First-principles data

Crystal & Symmetry & experiment & Functional & Remark & Formation energy per atom [eV per atom] \\
\hline
cubic TiOsTl$_2$ & F$\bar{4}$3m, #216 & - & DFT-PBEsol & - & 0.6 \\
tetragonal Li$_6$S$_2$Se & I4/mmm, #139 & - & optB88-vdW & - & -1.5 \\
rhombohedral KAcSeTe & R3m, #160 & - & BEEF-vdW & - & -1.7 \\
Ag1 Cu1 O4 V2 & P-6m2 & - & DFT-HSE06 & doubtful: it relaxed to a cell whose proportions differ from the given one's by over 8% & -1.9 \\
As4 O1 S1 Se4 & Cm & - & MACE-MPA-0+D3(BJ) (machine-learned potential) & - & -0.3 \\
trigonal K$_2$RhO$_2$F & P$\bar{3}$m1, #164 & - & DFT-PBEsol & - & -1.6 \\
InScAl2Sb4 & I-4 & - & DFT-PBEsol & - & -0.1 \\
tetragonal HgSe & P4$_2$/mnm, #136 & HgSe (F-43m): formation enthalpy -10.4 kcal/mol (298 K) & DFT-PBEsol & - & -0.2 \\
cubic Laves phase ZrCo$_2$ & - & formation enthalpy -107 kJ/mol (298 K, direct synthesis calorimetry) & vdW-DF-cx & - & -0.4 \\
monoclinic Ga$_3$AlPSb$_3$ & Cm, #8 & - & PET-OMat-S (machine-learned potential) & - & -0.2 \\
cubic LiZnPtSn & F$\bar{4}$3m, #216 & - & DFT-PBEsol & - & -0.5 \\
monoclinic NaLaTi$_2$O$_6$ & C2/m, #12 & - & DFT-PBEsol & - & -3.0 \\